beta-uranium trioxide
functional: HSE06+D3
remark: it relaxed far from the starting structure
unit-cell parameter a: 4.069 Å
b-axis lattice constant: 14.082 Å
cell parameter along the c axis: 10.022 Å
β angle: 99.83 deg

fluorite-type praseodymium dihydride
functional: DFT (LDA)
atomic volume: 13.6 Å3/atom
lab value: volume = 13.99 Å³/atom (diffraction)

bismuth copper oxyselenide [P4/nmm, No. 129], at the r²SCAN equilibrium geometry
functional: r2SCAN0
calculated energy band gap: 1.96 eV
lab value: band gap = 0.82 eV (ZrSiCuAs type)

bismuthinite (bismuth sulfide) [Pnma, No. 62], lattice parameters and atomic positions from r2SCAN+rVV10
functional: PBEsol-1/2
calculated direct band gap: 2.51 eV
lab value: Bi2S3 (Pnma): smallest direct gap = 1.7 eV (electrodeposited film)

strontium aluminum niobate [Fm-3m, No. 225]
functional: DFT-PBEsol
atomic volume: 11.7 Å3/atom

C15 YIr2 [Fd-3m, No. 227]
functional: BEEF-vdW
atomic volume: 18.3 Å3/atom
lab value: volume = 17.75 Å³/atom (diffraction)

2H-tin disulfide
functional: BLYP
remark: it relaxed far from the starting structure
atomic volume: 44.6 Å3/atom

MgAgAs-type hafnium nickel tin
functional: PBE+D3
atomic volume: 18.6 Å3/atom
lab value: volume = 18.76 Å³/atom (diffraction)

rocksalt europium telluride
functional: DFT (r2SCAN)
atomic volume: 35.1 Å3/atom
lab value: volume = 35.68 Å³/atom (diffraction)

MnPd [Pm-3m, No. 221]
functional: RPBE
remark: in its own antiferromagnetic order
net magnetization: 0.00 μ_B/atom

B1 hafnium nitride
functional: RPBE
K0: 251 GPa
lab value: bulk modulus = 306 GPa (rock salt, from single-crystal elastic constants)

potassium lead chloride [P2_1/c, No. 14]
functional: r2SCANh
remark: it relaxed far from the starting structure; the highest polar mode's
zone-center TO phonon frequency: 217 cm-1

Zn2MoO4(SeO3) [P21]
functional: DFT (LDA)
heat of formation: -1.72 eV per atom

LaRu4P12 [Im-3]
functional: PBE+D3
elastic constant C33: 313 GPa
elastic constant C44: 107 GPa
elastic constant C66: 107 GPa

sodium nitrite [Imm2, No. 44]
functional: vdW-DF-cx
calculated direct band gap: 2.66 eV
lab value: optical gap = 3.14 eV (293 K)

SrCd2Sb2 [P-3m1, No. 164], lattice parameters and atomic positions from r2SCAN+rVV10
functional: evGW0
calculated energy band gap: 0.72 eV

EuGa2Se4 [Fddd, No. 70]
functional: RPBE
unit-cell parameter a: 13.098 Å
b-axis lattice constant: 21.924 Å
cell parameter along the c axis: 22.353 Å
lab value: a = 12.736, b = 21.336, c = 21.579 Å (diffraction, on the paper's own axes)

defect chalcopyrite CdIn2Te4 [I-4], on the r2SCAN+rVV10 structure
functional: HSE06 with spin-orbit coupling
calculated energy band gap: 1.36 eV
lab value: band gap = 1.2 eV (295 K, photocurrent spectroscopy)

alpha-tungsten monoboride [I4_1/amd, No. 141]
functional: HSEsol
shear modulus (isotropic average): 241 GPa
isotropic modulus of elasticity E: 597 GPa
Poisson's ratio of a randomly oriented polycrystal: 0.242
elastic constant C11: 645 GPa
elastic constant C12: 252 GPa
elastic constant C13: 251 GPa
lab value: WB (β, orthorhombic Bf CrB-type, Cmcm): Young's modulus = 608 GPa

bismuth zinc oxyborate [Pba2, No. 32]
functional: PBE0
K0: 96 GPa

BaDy2CuO5 [Pnma, No. 62]
functional: revPBE+D3
unit-cell parameter a: 12.156 Å
b-axis lattice constant: 5.663 Å
cell parameter along the c axis: 7.144 Å
lab value: a = 12.206, b = 5.673, c = 7.136 Å (diffraction, on the paper's own axes)

tetragonal thallium indium diselenide [I4/mcm, No. 140]
functional: r2SCAN0
calculated energy band gap: 2.09 eV
lab value: band gap = 1.1 eV

cristobalite-type boron phosphate [I-4, No. 82], at the r²SCAN equilibrium geometry
functional: PBEsol with ACBN0's U's
calculated energy band gap: 10.36 eV

beta-gallium oxide [C2/m, No. 12], at the r²SCAN equilibrium geometry
functional: hybrid DFT (HSE06)
calculated direct band gap: 4.20 eV
lab value: smallest direct gap = 4.76 eV (β, monoclinic)

LiCaAlF6 [P-31c]
functional: HSE06+D3
unit-cell parameter a: 4.969 Å
cell parameter along the c axis: 9.606 Å
lab value: a = 5.02, c = 9.67 Å (colquiriite)

C16 Zr2Ni [I4/mcm, No. 140]
functional: DFT (LDA)
heat of formation: -0.36 eV per atom
lab value: formation enthalpy = -112 kJ/mol (powder, calorimetry)

zinc-blende AlAs [F-43m]
functional: DFT-PBE
remark: without LO-TO splitting
highest phonon wavenumber at q = 0 (without LO–TO splitting): 346 cm-1
lab value: highest zone-centre phonon = 363 cm⁻¹ (zinc blende, Raman)

ceria (CeO2)
functional: RPBE
atomic volume: 13.9 Å3/atom
lab value: volume = 13.20 Å³/atom (diffraction)

Ba3GeS5 [Pnma, No. 62]
functional: B3LYP
heat of formation: -1.83 eV per atom

MgO [Fm-3m]
functional: DFT-PBE
calculated energy band gap: 4.46 eV
lab value: band gap = 7.8 eV (magnesia)

YCu [Pm-3m]
functional: optB86b-vdW
atomic volume: 20.5 Å3/atom

CsCl-type cesium bromide
functional: r2SCAN-L
zone-center TO phonon frequency: 70.2 cm-1
lab value: zone-centre TO phonon = 74 cm⁻¹ (CsCl structure, 300 K, inelastic neutron scattering)